fergusonite YNbO4 (C2/c), +2.25% uniaxial strain along [001] by DFT-PBEsol -> lowest optical phonon at the zone centre (negative if imaginary) 124.8 cm⁻¹, mean electronic relative permittivity 4.897, long-wavelength refractive index (mean over directions) 2.213
half-Heusler TiCoSb (F-43m, no. 216), (111) plane strained biaxially by -3% by DFT-PBEsol -> static permittivity 29.3
NbP (Fm-3m) by SCAN -> density of states within about 0.2 eV of the Fermi level 0.707 states/eV per atom
fluorite CdF2 (Fm-3m), on the lattice of CaF2 by TPSS -> theoretical smallest direct gap 3.898 eV [expt.: unstrained CdF2 (Fm-3m): smallest direct gap 8.4 eV]
orthorhombic SrAl2ZrO6 (Imm2, no. 44), (001) plane strained biaxially by -0.8% by MACE-MPA-0 (machine-learned potential) -> volume 10.5 Å³ per atom
tetragonal ZrOS (P4/nmm, no. 129), (001) plane strained biaxially by +2% by DFT-PBE (remark: without LO-TO splitting) -> top optical phonon 525 cm⁻¹
tetragonal ordered Ge0.125Si0.875 (I-42m, no. 121) by HSE06@PBE -> theoretical smallest direct gap 1.254 eV
tetragonal Fe2Pt3Pd3 (P4mm, no. 99), (001) plane strained biaxially by -2.25% by DFT-PBE -> strain normal to the (001) plane 2.814 %